alpha-quartz SiO2 (P3221) by DFT-PBEsol → volume 12.8 Å³/atom; vs experiment: volume = 12.62 Å³/atom (diffraction)